Simulation summary

Within DFT (PBEsol), iron monoboride (FeB) [No. 62] (AFM stacking of FM (010) layers) is found to have a density of states within about 0.2 eV of the Fermi energy of 0.907 states/eV per atom, a maximum local spin moment of 0.971 Bohr magnetons and an energy relative to the ferromagnetically initialized state of 59.11 meV per Fe atom. When FeB (Pnma) is measured, the ordered moment is 1.1 μB (for Fe, 4 K, magnetisation).